Calculated properties

Calculations on a slab cut parallel to the (110) plane of CrRuIrGa (≈10-Å-thick layer) with DFT-PBEsol (remark: not the ground state) yield a density of states within about 0.2 eV of the Fermi energy of 1.008 states/eV per atom, a spin polarization ratio near the Fermi energy of 49.30 % and a max. atomic spin moment ms of 2.175 μ_B.

With DFT-r2SCAN, we obtain for the (10-10) CaBi surface [P63/mmc, hexagonal] (4.2 Å thick layer) (remark: doubtful) a density of states within about 0.2 eV of the Fermi energy of 0.273 states/eV per atom.

Calculations on the (0001) Sc4IrNi2 surface [R-3m, rhombohedral] (21.5 Å thick layer) with mBEEF yield a density of states within about 0.2 eV of the Fermi energy of 0.500 states/eV per atom.

With HSEsol, we obtain for the (101) surface of MgY5Sc4 [P4/mmm] (10.2 Å film) a density of states within about 0.2 eV of the Fermi energy of 1.146 states/eV per atom.

With DFT-r2SCAN, we obtain for Ni2Sn3 [R-3c, rhombohedral] a density of states within about 0.2 eV of the Fermi energy of 0.450 states/eV per atom.

Calculations on the (110) surface of MoPt2 [Immm] (11.3 Å film) with r2SCAN+SOC yield a density of states within about 0.2 eV of the Fermi energy of 0.783 states/eV per atom.

With DFT-PBEsol, we obtain for the (100) surface of TaIrNiZn [I-4m2] (7.8 Å film) a density of states within about 0.2 eV of the Fermi energy of 0.717 states/eV per atom.

With vdW-DF2, we obtain for the (11-20) PtAu2 surface [P-3m1, trigonal] (4.3 Å thick layer) a density of states within about 0.2 eV of the Fermi energy of 0.799 states/eV per atom.

With DFT (LDA), we obtain for the (101) surface of ScV2Ga4 [I4/mmm] (12.0 Å film) a density of states within about 0.2 eV of the Fermi energy of 0.844 states/eV per atom.

Calculations on the (110) surface of Hf2MnRh [Fm-3m] (6.7 Å film) with DFT-HSE06 yield a density of states within about 0.2 eV of the Fermi energy of 0.465 states/eV per atom, a spin polarization ratio near the Fermi energy of -15.44 % and a max. atomic spin moment ms of 3.955 μ_B.

Calculations on the (11-20) CoWP2 surface [P63/mmc, hexagonal] (4.9 Å thick layer) with DFT (LDA) (remark: doubtful) yield a density of states within about 0.2 eV of the Fermi energy of 0.668 states/eV per atom.

Calculations on Ac4CoCl5 [Immm] with r2SCAN+rVV10 yield a density of states within about 0.2 eV of the Fermi energy of 0.388 states/eV per atom.

Calculations on AlB2-type CrB2 with DFT-PBEsol yield a density of states within about 0.2 eV of the Fermi energy of 0.850 states/eV per atom, a mean Fermi speed of 2.663 10⁵ m/s, a spin polarization ratio near the Fermi energy of 57.51 % and a max. atomic spin moment ms of 0.631 μ_B. Experiment gives CrB2 (P6/mmm) an ordered moment of 0.5 μB (hexagonal C32 (AlB2-type), single crystal, for Cr, neutron scattering).

Calculations on the (11-20) BaCaCu2Si2 surface [P-3m1, trigonal] (4.1 Å thick layer) with AM05 yield a density of states within about 0.2 eV of the Fermi energy of 1.264 states/eV per atom.

With BEEF-vdW, we obtain for a (101) film of RhAu4 (about 10 Å thick ({531} on the underlying cubic axes), with Pt for the outermost Au) (remark: doubtful) a density of states within about 0.2 eV of the Fermi energy of 1.004 states/eV per atom.

Calculations on the (10-10) surface of W2Fe3P [P63/mmc] (12.3 Å film) with DFT-HSE06 yield a density of states within about 0.2 eV of the Fermi energy of 0.334 states/eV per atom, a spin polarization ratio near the Fermi energy of 1.30 % and a max. atomic spin moment ms of 3.128 μ_B.

Calculations on SrYPt2P2 [P-3m1, trigonal] with DFT-r2SCAN yield a density of states within about 0.2 eV of the Fermi energy of 0.189 states/eV per atom.

Calculations on the (100) La3Fe2N3P2 surface [I4/mmm, tetragonal] (5.6 Å thick layer) with DFT-PBEsol yield a density of states within about 0.2 eV of the Fermi energy of 0.543 states/eV per atom, a spin polarization ratio near the Fermi energy of -40.30 % and a max. atomic spin moment ms of 1.632 μ_B.

With rMS-RPBEl, we obtain for the (100) surface of SnGe4C [I-4m2] (7.6 Å film, hydrogen-capped) a density of states within about 0.2 eV of the Fermi energy of 0.047 states/eV per atom.

With r2SCAN+SOC, we obtain for the (001) LaZn2In surface [Pmma, orthorhombic] (7.7 Å thick layer) (remark: doubtful) a density of states within about 0.2 eV of the Fermi energy of 0.682 states/eV per atom.

Calculations on CoPdSi [P4/nmm] with WC yield a density of states within about 0.2 eV of the Fermi energy of 0.730 states/eV per atom.

With DFT (LDA), we obtain for ScAg8 [I4/mmm] a density of states within about 0.2 eV of the Fermi energy of 0.465 states/eV per atom.

With DFT-r2SCAN, we obtain for the (110) surface of TiRuRhZn [F-43m] (6.4 Å film) a density of states within about 0.2 eV of the Fermi energy of 0.557 states/eV per atom.

Calculations on the (110) surface of Hf3ZnO [Cmcm] (9.6 Å film) with vdW-DF-C09 yield a density of states within about 0.2 eV of the Fermi energy of 0.903 states/eV per atom.